PBE+D3(BJ) gives trigonal In2Ga2S3Se in P3m1, No. 156 (remark: without LO-TO splitting) a highest optical phonon frequency at Γ of 326 cm⁻¹.
Stillinger-Weber (force field) predicts that orthorhombic Cd4HgSe2Te3 in Imm2, No. 44 (remark: without LO-TO splitting) has a highest optical phonon frequency at Γ of 248 cm⁻¹.
PET-OMat-S (machine-learned potential) predicts that orthorhombic In2GaP3 in Imm2, No. 44 (uniaxially strained by -1.6% along [001]) (remark: without LO-TO splitting) has a highest optical phonon frequency at Γ of 350 cm⁻¹.
EAM (force field) gives orthorhombic FeCo7 in Fmmm, No. 69 (remark: without LO-TO splitting) a highest optical phonon frequency at Γ of 313 cm⁻¹.
GGA-PBEsol predicts that monoclinic Y6InAlN8 in C2/m, No. 12 (uniaxially strained by +1.5% along [100]) (remark: without LO-TO splitting) has a highest optical phonon frequency at Γ of 596 cm⁻¹.
GGA-PBE gives Cs2Sn2Cl3I3 in P-4m2 (remark: without LO-TO splitting) a highest optical phonon frequency at Γ of 169 cm⁻¹.
PET-MAD-S 1.6+D3(BJ) (machine-learned potential) gives tetragonal In2PAs in P-4m2, No. 115 (under biaxial strain of +1.2% in the (001) plane) (remark: without LO-TO splitting) a highest optical phonon frequency at Γ of 296 cm⁻¹.
GGA-PBE gives monoclinic LuYTa2O8 in C2, No. 5 (in the ScYTa2O8 lattice) (remark: without LO-TO splitting) a highest optical phonon frequency at Γ of 812 cm⁻¹.
MACE-MPA-0 (machine-learned potential) gives orthorhombic HfSn2GeO8 in Pmmm, No. 47 (remark: without LO-TO splitting) a highest optical phonon frequency at Γ of 788 cm⁻¹.
r²SCAN gives thenardite-type disilver sulfate (remark: without LO-TO splitting) a highest optical phonon frequency at Γ of 1082 cm⁻¹.
Experimentally, unstrained BaSe (Fm-3m) has a highest zone-centre phonon of 100 cm⁻¹ (infrared reflection TO mode). GGA-PBEsol predicts that rock-salt barium monoselenide in Fm-3m, No. 225 (under biaxial strain of +1.5% in the (001) plane) (remark: without LO-TO splitting) has a highest optical phonon frequency at Γ of 114 cm⁻¹.
Experiment gives ZnS (F-43m) a highest zone-centre phonon of 278 cm⁻¹ (at 16 K, by Raman scattering). DFT-LDA gives zinc-blende ZnS in F-43m, No. 216 (remark: without LO-TO splitting) a highest optical phonon frequency at Γ of 290 cm⁻¹.
r²SCAN gives KAl4O6I in P6/mmm (remark: without LO-TO splitting) a highest optical phonon frequency at Γ of 1095 cm⁻¹.
PET-OMat-S (machine-learned potential) gives rhombohedral AgCrS2 (silver chromium disulfide) in R3m, No. 160 (under biaxial strain of -1% in the (0001) plane) (remark: without LO-TO splitting) a highest optical phonon frequency at Γ of 369 cm⁻¹.
MACE-MPA-0 (machine-learned potential) predicts that monoclinic Sn2Si3O10 in C2, No. 5 (remark: without LO-TO splitting) has a highest optical phonon frequency at Γ of 1038 cm⁻¹.
PET-MAD-S 1.6 (machine-learned potential) predicts that an ultrathin sheet of WS2 (tungsten(IV) sulfide) (ε_biax = +3% in plane) (remark: without LO-TO splitting) has a highest optical phonon frequency at Γ of 403 cm⁻¹.
GFN1-xTB (tight binding) predicts that a sheet of PtS2 (remark: without LO-TO splitting) has a highest optical phonon frequency at Γ of 325 cm⁻¹.
Tersoff (force field) gives orthorhombic Ge2Si in Imm2, No. 44 (external pressure of 4 GPa) (remark: without LO-TO splitting) a highest optical phonon frequency at Γ of 469 cm⁻¹.
GGA-PBE predicts that rhombohedral GaAlNP in R3m, No. 160 (external pressure of 2.5 GPa) (remark: without LO-TO splitting) has a highest optical phonon frequency at Γ of 666 cm⁻¹.
r²SCAN predicts that hexagonal SrAlGe in P-6m2, No. 187 (remark: without LO-TO splitting) has a highest optical phonon frequency at Γ of 359 cm⁻¹.
r²SCAN gives tetragonal HfZrO4 (hafnium zirconate) in P-4m2, No. 115 (remark: without LO-TO splitting) a highest optical phonon frequency at Γ of 660 cm⁻¹.
PBE+D3(BJ) predicts that 1T-stannic selenide in P-3m1, No. 164 (external pressure of 1 GPa) (remark: without LO-TO splitting) has a highest optical phonon frequency at Γ of 242 cm⁻¹.
PET-OMat-S (machine-learned potential) predicts that cubic In4AsSb3 in P-43m, No. 215 (in the Ga4AsSb3 lattice) (remark: without LO-TO splitting) has a highest optical phonon frequency at Γ of 249 cm⁻¹.
GGA-PBEsol gives trigonal CdZn3O4 in P3m1, No. 156 (uniaxially strained by +3% along [0001]) (remark: without LO-TO splitting) a highest optical phonon frequency at Γ of 555 cm⁻¹.